When cubic TiAg₂Al (Fm-3m, cubic) is calculated with HISS (remark: without LO-TO splitting), the highest zone-center phonon is 238 cm-1. When alpha-Ga2O3 (R-3c) is calculated with HSE06@PBE, the computed smallest direct gap is 4.602 eV. As measured, Ga2O3 (R-3c) has a smallest direct gap of 5.3 eV (α (corundum)). We ran rVV10 on triclinic PbFe₄As₁₀O₂₂ (P-1, triclinic) (remark: not the ground state; without LO-TO splitting) and found that its highest zone-center phonon is 725 cm-1. When Ca3InNSb2 (Immm) is calculated with MS1, the volume is 25.4 Å³/atom. We ran HSE06 on orthorhombic Ta₃VCo₂ (Fmm2, orthorhombic) (+1.5% uniaxial strain along [001]) and found that its volume is 14.6 Å³/atom. We ran LDA+SOC on CrH3 (Pm-3m) and found that its magnetic moment is 0.42 μB/atom. We ran GFN1-xTB (tight binding) on r-BN (R3m) (+4.5% shear strain between [1-100] and [11-20]) and found that its computed band gap is 4.01 eV. When unstrained BN (3-layer polytype, R3m) is measured, the optical gap is 5.95 eV (8 K, micro-photoluminescence). We ran SevenNet-0 (machine-learned potential) on rhombohedral ordered Cd₀.₈Zn₀.₂S₀.₈Se₀.₂ (R3m, rhombohedral) and found that its bulk modulus is 53 GPa. When Ta2Ni5Pd5 (Pmmm) is calculated with PBEsol, the density of states within about 0.4 eV of the Fermi level is 0.774 states/eV per atom. When rhombohedral Ba₂CuO₂F (R-3m, rhombohedral) is calculated with TASK, the electron effective mass is 1.23 m_e. We ran HSE06 on monoclinic ordered ZnSiP₀.₅SbAs₀.₅ (C2, monoclinic) (+1.5% biaxial strain in the (001) plane) and found that its longest distance from Si to its first shell of neighbours is 2.571 Å and its strain normal to the (001) plane is -1.031 %. When trigonal CrIrGa (P3m1, trigonal) is calculated with r²SCAN, the volume is 14.1 Å³/atom. When tetragonal Pt₃PdCo₄ (P4mm, tetragonal) (spins ferromagnetic) is calculated with HSEsol, the computed band gap is 0.00 eV. We ran RPA@r2SCAN on cubic LaSb (F-43m, cubic) and found that its formation energy is -0.74 eV/atom. Measurements on LaSb (NaCl type, Fm-3m) find a formation enthalpy of -70.8 kcal/mol. We ran MACE-MPA-0 (machine-learned potential) on trigonal Cd₆Ni₂Pt (P-3m1, trigonal) and found that its volume is 18.0 Å³/atom. When tetragonal WRuCu (I4mm, tetragonal) is calculated with MACE-MPA-0 (machine-learned potential), the formation energy is 0.15 eV/atom.